First-principles data

Q: What does r2SCAN give for Al2Se3 (Cc)?
A: The shear modulus of elasticity is 22.8 GPa and the Young's modulus of elasticity is 55.7 GPa.

Q: What does r2SCAN give for ZrVSi (P4/nmm)?
A: The shear modulus of elasticity is 78 GPa and the Young's modulus of elasticity is 201 GPa.

Task: estimate the r2SCAN result for Mg₂Cd₂TeSe₃ (C2, #5).
Answer: shear modulus of elasticity 16 GPa and Young's modulus of elasticity 42 GPa

Q: What does r²SCAN+rVV10 give for CuInSiTe₄ (I-4, #82)?
A: The shear modulus of elasticity is 21 GPa and the Young's modulus of elasticity is 53 GPa.

Q: What does r2SCAN give for ZrNiGa (P-62c)?
A: The shear modulus of elasticity is 83 GPa and the Young's modulus of elasticity is 212 GPa.

Q: What does r2SCAN give for Y3ONS2 (C2/m)?
A: The shear modulus of elasticity is 52 GPa and the Young's modulus of elasticity is 131 GPa.

Q: What does r2SCAN give for C36 ZrFe₂?
A: The shear modulus of elasticity is 82 GPa and the Young's modulus of elasticity is 204 GPa.
When ZrFe2 (C15 Laves, Fd-3m) is measured, the shear modulus is 75.6 GPa (polycrystal, corrected for porosity, ultrasonic pulse-echo). When ZrFe2 (Fd-3m) is measured, the Young's modulus is 186 GPa (polycrystal, sound velocities).

Task: estimate the r2SCAN result for Mn₃Ga₂O₈ (C2/m, #12).
Answer: shear modulus of elasticity 64 GPa and Young's modulus of elasticity 165 GPa

Q: What does r2SCAN give for zinkosite (ZnSO₄)?
A: The shear modulus of elasticity is 39 GPa and the Young's modulus of elasticity is 101 GPa.

Task: estimate the r²SCAN+rVV10 result for Ba₃Te₄O₁₁ (P-1, #2).
Answer: shear modulus of elasticity 19 GPa and Young's modulus of elasticity 50 GPa

Task: estimate the r2SCAN result for Tb₃Ni₆Sn₅ (Immm, #71).
Answer: shear modulus of elasticity 48 GPa and Young's modulus of elasticity 125 GPa

Task: estimate the r²SCAN+U result for Ti₂O₃ (C2/c, #15).
Answer: shear modulus of elasticity 72 GPa and Young's modulus of elasticity 191 GPa
When Ti2O3 (R-3c) is measured, the shear modulus is 94.5 GPa.

Task: estimate the r2SCAN result for MnGaGe (P4/nmm, #129).
Answer: shear modulus of elasticity 43 GPa and Young's modulus of elasticity 108 GPa

Task: estimate the PBEsol result for V6SnSi (Pm-3).
Answer: shear modulus of elasticity 56 GPa and Young's modulus of elasticity 153 GPa

Task: estimate the r2SCAN result for CoPb₂ (I4/mcm, #140).
Answer: shear modulus of elasticity 28 GPa and Young's modulus of elasticity 71 GPa

Q: What does r2SCAN give for MgTaN₂ (I4₁/amd, #141)?
A: The shear modulus of elasticity is 192 GPa and the Young's modulus of elasticity is 464 GPa.

Task: estimate the r2SCAN result for half-Heusler LiCaP (F-43m).
Answer: shear modulus of elasticity 21 GPa and Young's modulus of elasticity 54 GPa

Q: What does r2SCAN give for AlGeS (R-3m, #166)?
A: The shear modulus of elasticity is 21 GPa and the Young's modulus of elasticity is 51 GPa.

Q: What does r2SCAN give for Fe2Ni3 (P4/mmm)?
A: The shear modulus of elasticity is 95 GPa and the Young's modulus of elasticity is 246 GPa.

Task: estimate the r²SCAN+U+rVV10 result for NiTiF₆ (R-3, #148).
Answer: shear modulus of elasticity 37 GPa and Young's modulus of elasticity 81 GPa

Task: estimate the r2SCAN result for La₂Au₁₇ (R-3m, #166).
Answer: shear modulus of elasticity 10 GPa and Young's modulus of elasticity 29 GPa

Q: What does r2SCAN give for α-AlO(OH)?
A: The shear modulus of elasticity is 121 GPa and the Young's modulus of elasticity is 289 GPa.
In the lab, it shows a shear modulus of 117.2 GPa (by Brillouin spectroscopy, on a single crystal).

Task: estimate the r²SCAN+U result for orthorhombic HoAlO₃.
Answer: shear modulus of elasticity 128 GPa and Young's modulus of elasticity 321 GPa

Q: What does r2SCAN give for Th₂Ni₂Pd (P4/mbm, #127)?
A: The shear modulus of elasticity is 30 GPa and the Young's modulus of elasticity is 83 GPa.